Simulation summary

Compound  Space group  Case  Functional  Remark  Result  experiment
M'-YTaO4  P2/c  -  GGA-PBEsol  -  calculated smallest valence-to-conduction band separation at the same k-point 4.45 eV  YTaO4 (C2/c): band gap = 5.0 eV (transmittance)
spinel zinc gallium oxide  Fd-3m  geometry: r2SCAN  G0W0 and the Bethe-Salpeter equation, for the lowest exciton, which may be dark or indirect  estimated for the indirect exciton, with the direct one at 5.00 eV  calculated E$_g$ (optical) 4.75 eV  -